trigonal MoVS$_2$Te$_2$ (P3m1) by hybrid DFT (HSE06) → magnetic moment per atom 0.2 Bohr magnetons per atom
cubic LiCNi$_3$ (Pm$\bar{3}$m) by r2SCAN+rVV10 → magnetic moment per atom 0.2 Bohr magnetons per atom
B2 MnPd (Pm$\bar{3}$m), +1% uniaxial strain along [001] by LDA (VWN) → magnetic moment per atom 0.0 Bohr magnetons per atom
Co3Ni3Cd2N2 (Pmmm), +4.5% uniaxial strain along [100] by DFT (PBEsol) → magnetic moment per atom 0.3 Bohr magnetons per atom
tetragonal Co$_4$AgCu$_3$ (I4/mmm), +1.6% uniaxial strain along [001] by DFT (LDA) → magnetic moment per atom 0.9 Bohr magnetons per atom
rhombohedral ScBiFe$_2$O$_6$ (R3) by hybrid DFT (HSE06) (remark: not the ground state) → magnetic moment per atom 1.0 Bohr magnetons per atom
B2 HfCo (Pm$\bar{3}$m) by SCAN (remark: not the ground state; doubtful) → magnetic moment per atom 0.5 Bohr magnetons per atom
tetragonal K$_2$FeP$_2$O$_7$ (P$\bar{4}$2$_1$m) by DFT (r2SCAN) → magnetic moment per atom 0.0 Bohr magnetons per atom
LiMnO2 (R3m) by DFT (PBE) (remark: not the ground state) → magnetic moment per atom 1.0 Bohr magnetons per atom
cubic Sc$_2$MnSe$_4$ (Fd$\bar{3}$m) by DFT (PBEsol) → magnetic moment per atom 0.7 Bohr magnetons per atom; vs experiment: saturation moment per atom = 0.6786 μB (single crystal, in a saturating field, 0.5 K, pulsed-field magnetization to 23 T)
monoclinic WCrO$_3$F$_2$ (P2$_1$/m) by PBE+U → magnetic moment per atom 0.6 Bohr magnetons per atom
tetragonal V$_3$Mn$_3$Ga$_2$N$_2$ (P$\bar{4}$m2) by vdW-DF-cx → magnetic moment per atom 0.4 Bohr magnetons per atom